Simulation summary

## RuGaH6 (space group R-3, no. 148)
HSE03 results
maximum local spin moment: 0.968 μB

## ScAgIn2 (space group P4/mmm, no. 123), P4/mmm ordering, 67% unlike pairs
r²SCAN results
D_calc: 7.541 g/cc
average nearest-neighbor distance ⟨dNN⟩: 3.087 Å

## rhombohedral Al4C3, +2.4% [1-100]/[11-20] shear strain
HSE results
remark: doubtful
electron effective mass: 0.34 m_0

## CsScTe2 (space group Ama2, no. 40)
r²SCAN results
remark: doubtful
hole conductivity effective mass (directional harmonic mean): 1.639 m_0

## Ge2SeTe (space group Cm, no. 8)
SevenNet-0 (machine-learned potential) results
remark: without LO-TO splitting
maximum zone-center phonon frequency (no LO-TO splitting): 177 cm-1

## Be2BO3H (space group R-3c, no. 167), (0001) plane strained biaxially by +1.5%
GGA-PBEsol results
remark: doubtful
electron effective mass: 2.30 m_0

## Pd8Cu (space group I4/mmm, no. 139)
r2SCAN+rVV10 results
mean density of states in a window of roughly ±0.2 eV centred on EF: 1.474 states/eV per atom

## Na6CrFeSi2C2O14 (space group Pm, no. 6), +1.5% [010]/[100] shear strain
GGA-PBEsol results
remark: not the ground state
magnetization M: 0.31 Bohr magnetons per atom

## MgHgS2 (space group P3m1, no. 156)
GGA-PBEsol results
remark: without LO-TO splitting
maximum zone-center phonon frequency (no LO-TO splitting): 328 cm-1

## Bi4Ge3O12 (space group I4/mmm, no. 139), +3% [110] uniaxial strain
rev-vdW-DF2 results
average volume per atom: 12.3 Å3/atom
expt.: unstrained Bi4Ge3O12 (I-43d): volume 15.34 Å³/atom (diffraction)

## Cd2WNbN4 (space group P-6m2, no. 187)
MS-B86bl results
average volume per atom: 11.8 Å3/atom

## Ba3RuO6 (space group C2/m, no. 12)
MACE-MPA-0 (machine-learned potential) results
remark: without LO-TO splitting
maximum zone-center phonon frequency (no LO-TO splitting): 654 cm-1

## Ta2Ir5RuGe4 (space group I4/mmm, no. 139)
TM results
remark: doubtful: it includes the strain energy of another functional's geometry
E_form: -0.38 eV/atom

## Pd5Cu4 (space group I4/mmm, no. 139)
HSE results
mean density of states in a window of roughly ±0.2 eV centred on EF: 0.330 states/eV per atom

## SrAl2TiO6 (space group R32, no. 155)
HSE results
calculated electronic band gap: 3.04 eV

## CdInBiTe (space group R3m), on the lattice of CdInSbTe
SevenNet-0+D3(BJ) (machine-learned potential) results
GH: 5.70 GPa
VRH-averaged elastic modulus E: 16.43 GPa
elastic constant C11: 55.04 GPa
elastic constant C12: 42.77 GPa
elastic constant C13: 41.82 GPa
elastic constant C33: 59.56 GPa

## EuB6 (space group Pm-3m, no. 221)
PET-OMat-S (machine-learned potential) results
compression modulus: 147 GPa
expt.: bulk modulus 167 GPa (single crystal, 200 K, ultrasonic)

## CrFe3 (space group P63/mmc, no. 194)
MACE-MPA-0 (machine-learned potential) results
E_form: 0.10 eV/atom

## Al4Te2SeS (space group R3m)
PET-OMAD-S+D3(BJ) (machine-learned potential) results
remark: without LO-TO splitting
maximum zone-center phonon frequency (no LO-TO splitting): 448 cm-1

## V4Pd (space group Fmmm)
mBEEF results
remark: doubtful: it includes the strain energy of another functional's geometry
E_form: -0.12 eV/atom

## Ca6SnSiO2 (space group P4/mmm), -1.2% biaxial strain in the (110) plane
SOGGA11 results
calculated electronic band gap: 0.29 eV

## Ta4Te7S (space group Pm, no. 6), (001) plane strained biaxially by +1.5%
TASK results
mean density of states in a window of roughly ±0.4 eV centred on EF: 0.450 states/eV per atom

## VCrNi12In2 (space group I4/mmm, no. 139)
PET-OMat-S (machine-learned potential) results
GH: 81.86 GPa
VRH-averaged elastic modulus E: 212.7 GPa
elastic constant C11: 315.8 GPa
elastic constant C12: 78.36 GPa
elastic constant C13: 137.6 GPa
elastic constant C33: 246.9 GPa

## ZnSe (space group P42/mnm, no. 136), (100) plane strained biaxially by -0.75%
HSE results
calculated min. direct gap: 2.510 eV
hole conductivity effective mass (directional harmonic mean): 0.379 m_0
energy relative to the unstrained structure: 0.813 meV per atom
mean in-plane stress σ∥ (positive = tensile): -0.460 GPa
expt.: unstrained ZnSe (F-43m): band gap 2.69 eV (bulk, UV-Vis absorption); unstrained ZnSe (zincblende, F-43m): hole mass 0.6 m_e

## Mg2Al2FeS6 (space group C2/m, no. 12)
PBEsol+SOC results
mean density of states in a window of roughly ±0.4 eV centred on EF: 0.343 states/eV per atom
maximum local spin moment: 3.336 μB
magnitude of the largest atomic orbital magnetic moment: 0.127 μB

## Rb2CdSiTe4 (space group I-42m)
GGA-PBEsol results
elastic constant C33: 50.34 GPa
elastic constant C44: 6.79 GPa
Voigt-Reuss-Hill Poisson ratio ν_VRH: 0.289
polycrystalline longitudinal elastic wave velocity vl: 2.465 km/s
transverse elastic wave velocity in the polycrystal: 1.343 km/s
Debye temperature derived from elastic moduli: 137.8 K

## PuBr3, sheet
PBEsol+SOC results
maximum local spin moment: 4.690 μB
magnitude of the largest atomic orbital magnetic moment: 3.273 μB

## CoIrSi (space group P63/mmc)
GGA-PBEsol results
average volume per atom: 11.9 Å3/atom

## B1 CdO
GGA-PBEsol results
mean density of states in a window of roughly ±0.2 eV centred on EF: 0.227 states/eV per atom
⟨vF⟩: 2.389 10⁵ m/s

## Ta5Hf3 (space group P4/mmm, no. 123), constrained to the Ta5Nb3 lattice
r2SCAN-L results
mean density of states in a window of roughly ±0.2 eV centred on EF: 1.434 states/eV per atom

## Pd2Pb (space group P63/mmc, no. 194), (0001) plane strained biaxially by -1%
EAM (force field) results
average volume per atom: 19.3 Å3/atom

## 21H-SiC (space group P3m1), -1% biaxial strain in the (0001) plane
r2SCAN+D3(BJ) results
electron effective mass: 0.49 m_0
expt.: unstrained SiC (α, P63mc): electron mass 0.6 m_e (averaged effective mass)